cesium rubidium oxide Cs5RbO6 in Imm2 by PBEsol → total (electronic + ionic) dielectric constant 7.5
Gd-Y compound GdY5 in Pm by SevenNet-0 (machine-learned potential) → average volume per atom 32.6 Å³ per atom
tetragonal ordered K<sub>0.4</sub>Na<sub>0.6</sub>Br in No. 139, Rb substituting for K, 1 out of 10 by r²SCAN → substitution energy E_sub 0.16 eV
Ba2CaPbTi4O12 in I4/mmm by MACE-MPA-0 (machine-learned potential) → Γ-point frequency of the computational cell's topmost phonon branch 770.9 cm^-1
CrSi2-type tantalum digermanide(0001) surface, 9.1 Å film by r²SCAN (remark: doubtful: it includes the strain energy of another functional's geometry) → surface formation energy 1.91 J m-2
Ti5CN4 in I4/m, Mn incorporated on the Ti sublattice (MnTi) (next to 2 C and 4 N), 6.67% Mn by PBE → unit-cell edge length a 6.744 Å, c-axis lattice parameter 4.237 Å, ⟨d⟩ from the doped site to its 6 NNs 2.120 Å, ΔV_atom/V_atom -0.715 %
BaSrZrTiO6 in F-43m by LDA (remark: doubtful) → orientationally averaged effective hole mass (harmonic average) 1.196 m0
TaSi2C3 in P3m1 by rev-vdW-DF2 → D(E) averaged from about 0.4 eV below to about 0.4 eV above EF 0.204 states/eV per atom
vacancy-ordered double perovskite Cs2PtCl6 in Fm-3m, neutral Cs vacancy, 36-atom cell by LDA (remark: doubtful: the moment doesn't fit the electron count, so bands are partly filled on this k-mesh) → net spin magnetisation per cell 0.652 Bohr magnetons, maximum spin magnetic moment on a single atom 0.063 Bohr magnetons
CrGaO3 in R3c, neutral O vacancy, 40-atom cell by r²SCAN → average nearest-neighbor outward relaxation at the defect site -0.078 Å, max. displacement of host atoms 0.357 Å
Mo2S3Se in P2_1/m, two-dimensional crystal, 2 layers by HSE06@PBE → calculated Eg 1.76 eV; vs expt.: Mo2S3Se (alloy, P63/mmc): optical gap = 1.79 eV (1 layer, photoluminescence)
CdI2-type germanium(II) iodide in P-3m1, two-dimensional crystal, 1 layer by PBE0@PBE → calculated Eg 3.57 eV; vs expt.: bulk GeI2 (P-3m1): band gap = 2.59 eV (optical measurement)
Ge5Si9 in R3m, Sb incorporated on the Ge sublattice (SbGe) (site 4 of 5), 1 in 15 by PBEsol → substitution energy E_sub 1.07 eV
HfSeTe in P2/m, sheet, 2 layers by PBE+D3(BJ) → calculated Eg 0.00 eV
magnesium monoxide(110) surface, 16.4 Å film by MACE-MPA-0 (machine-learned potential) → surface formation energy 1.97 J m-2; vs expt.: MgO (Fm-3m): mean surface energy = 1.2 J/m² (approximate)
tantalum niobium oxide TaNbO5 in Pmc2_1, neutral Ta monovacancy (VTa), 28-atom cell, from the pure elements by PBEsol → defect formation energy 18.59 eV